Crystal & Space group & Case & lab value & Functional & Result \\
\hline
orthorhombic germanium monoselenide & - & -1.5% uniaxial strain along [001] & unstrained GeSe (Pnma): smallest direct gap = 1.15 eV (single crystal, room-temperature absorption) & rev-vdW-DF2 & calculated E$_{g}$ (direct) 0.763 eV \\
Sc2Ge2S5 & P-3m1 & - & - & rVV10 & ΔH$_{f}$ -1.28 eV/atom \\